Computed values

Q: What does PBE give for orthorhombic Pb$_2$SeTe in #26?
A: The computed minimum direct band gap is 0.404 eV.
Experiment gives PbSe0.5Te0.5 (alloy, Fm-3m) a band gap of 0.3 eV (300 K, optical gap).

Task: estimate the PBE+D3(BJ) result for B1 lithium chloride.
Answer: computed minimum direct band gap 6.372 eV
In the lab, LiCl (Fm-3m) shows a band gap of 9.4 eV (NaCl structure).

Q: What does PBEsol give for BaNCSCl in P21/m?
A: The computed minimum direct band gap is 4.030 eV.

Task: estimate the PBE result for orthorhombic tantalum pentoxide (Ta$_2$O$_5$) in #65.
Answer: computed minimum direct band gap 2.781 eV
When Ta2O5 (Amm2) is measured, the band gap is 4.0 eV (powder, diffuse reflectance).

Task: estimate the r²SCAN result for orthorhombic Cd$_3$SSe$_2$ in #71 (remark: doubtful: the gap is so narrow that the bands may be crossed or inverted).
Answer: computed minimum direct band gap 0.058 eV

Task: estimate the HSE06@PBE result for monoclinic In$_2$Ga$_3$P$_5$ (010) in #8 (4.0 Å film).
Answer: computed minimum direct band gap 2.689 eV
As measured, Ga0.6In0.4P (alloy, F-43m) has an optical gap of 1.85 eV (continuous film 3-3.5 nm thick on GaP(111), made by In ion implantation and annealing, optical absorption edge extrapolation).

Task: estimate the r²SCAN result for ilmenite-type sodium niobate (10$\bar{1}$1) in #148 (8.9 Å film).
Answer: computed minimum direct band gap 4.377 eV
In the lab, bulk NaNbO3 (Pbcm) shows a smallest direct gap of 4.45 eV (295 K, spectroscopic ellipsometry).

Task: estimate the HSE06@PBE result for antifluorite Li2S in Fm-3m.
Answer: computed minimum direct band gap 5.322 eV

Q: What does PBE0+D3(BJ)-ATM give for rhombohedral CdZnSeTe in #160?
A: The computed minimum direct band gap is 1.553 eV.

Task: estimate the HSE06 result for the (11-20) surface of InSc2N3 in P3m1 (3.4 Å film).
Answer: computed minimum direct band gap 2.383 eV

Q: What does HSE06@PBE give for orthorhombic LaSO (110) in #64 (10.7 Å film)?
A: The computed minimum direct band gap is 3.003 eV.

Q: What does PBE give for trigonal CdHgSe$_2$ (11$\bar{2}$0) in #156 (6.5 Å film)?
A: The computed minimum direct band gap is 1.683 eV.

Q: What does HSE06+D3(BJ) give for the (001) surface of rock-salt ScN in Fm-3m (6.8 Å film)?
A: The computed minimum direct band gap is 1.196 eV.
In experiments on bulk ScN (rock-salt, Fm-3m), the smallest direct gap is 2.1 eV.

Q: What does PBE+D3(BJ) give for a sheet of rhombohedral InGaSe$_2$ in #160 (4 layers)?
A: The computed minimum direct band gap is 0.662 eV.

Q: What does HSE06 give for rhombohedral MgCdSTe (11$\bar{2}$0) in #160 (6.5 Å film)?
A: The computed minimum direct band gap is 2.851 eV.

Task: estimate the PBE0@PBE result for rhombohedral BiSbSeTe$_2$ in #160.
Answer: computed minimum direct band gap 0.500 eV